Computed values

compound; symmetry; functional; result; lab value
AlSiTe3; #162; DFT-HSE06; "theoretical least direct gap 1.86 eV; theoretical band gap with spin-orbit coupling 1.46 eV"; -
GdMnO3 (gadolinium manganite); #62; DFT-HSE06; theoretical least direct gap 1.80 eV; -
MgSb4Se7; #12; DFT-HSE06; "theoretical least direct gap 0.73 eV; theoretical band gap with spin-orbit coupling 0.58 eV"; -
PbFCl-type barium fluoride iodide; -; DFT-HSE06; theoretical least direct gap 4.98 eV; -
ZnCu2SiSe3S; #8; DFT-HSE06; theoretical least direct gap 1.82 eV; -
In2SrSe2S2; #66; DFT-HSE06; "theoretical least direct gap 2.98 eV; theoretical band gap with spin-orbit coupling 2.89 eV"; -
Bi2K4O5; #2; DFT-r2SCAN; theoretical least direct gap 3.14 eV; -
ordered Mg0.25Cd0.75S; #31; DFT-HSE06; "theoretical least direct gap 2.78 eV; theoretical band gap with spin-orbit coupling 2.76 eV"; -
AlMg2AgSe4; #31; DFT-HSE06; theoretical least direct gap 3.05 eV; -
Ca2SiO4 (C2S); #227; DFT-HSE06; "theoretical least direct gap 4.42 eV; density 3.37 g/cm³; energy above competing phases 254 meV/atom"; Ca2SiO4 (orthorhombic): density 2.97 g/cm³ (second of two orthorhombic forms listed)
In2Mg3Cl8; #12; r²SCAN+rVV10; theoretical least direct gap 3.92 eV; -
BiGeTe3; R-3; DFT-HSE06; "theoretical least direct gap 1.01 eV; theoretical band gap with spin-orbit coupling 0.34 eV"; -
zincblende indium(III) antimonide; #216; r²SCAN+rVV10; theoretical least direct gap 0.11 eV; band gap 0.18 eV (zincblende, 298 K)
Rb2Zn3O4; C2/c; DFT-HSE06; theoretical least direct gap 3.14 eV; -
Cs2GeTe4; #62; DFT-HSE06; "theoretical least direct gap 1.02 eV; theoretical band gap with spin-orbit coupling 0.92 eV"; -
SnTi2O5; #59; DFT-r2SCAN; theoretical least direct gap 2.07 eV; -
inverse perovskite SnSr3O; -; DFT-HSE06; "theoretical least direct gap 0.16 eV; theoretical band gap with spin-orbit coupling 0.00 eV"; -
usovite (Al2MgCaBa2F14); -; DFT-HSE06; theoretical least direct gap 9.87 eV; -
PbFCl-type lanthanum fluoroselenide; -; DFT-HSE06; theoretical least direct gap 1.99 eV; band gap 2.3 eV (powder, diffuse reflectance)
BaZn2O3; Immm; DFT-HSE06; theoretical least direct gap 3.72 eV; -
hexagonal YGaO3; P63cm; HSEsol; "theoretical least direct gap 4.83 eV; theoretical band gap with spin-orbit coupling 4.80 eV; density 5.73 g/cm³; energy above competing phases 37 meV/atom"; -
NaNbO3; Pna21; DFT-HSE06; "theoretical least direct gap 3.88 eV; theoretical band gap with spin-orbit coupling 3.88 eV"; NaNbO3 (Pbcm): smallest direct gap 4.45 eV (295 K, spectroscopic ellipsometry), optical gap 3.5 eV (at an unstated temperature, by electron energy-loss spectroscopy, on a polycrystal)
ordered CuInTe0.5S1.5; #5; DFT-HSE06; "theoretical least direct gap 1.04 eV; theoretical band gap with spin-orbit coupling 0.99 eV"; -
Mg7Al22O40; Cm; DFT-HSE06; "theoretical least direct gap 5.65 eV; density 3.62 g/cm³; energy above competing phases 43 meV/atom"; -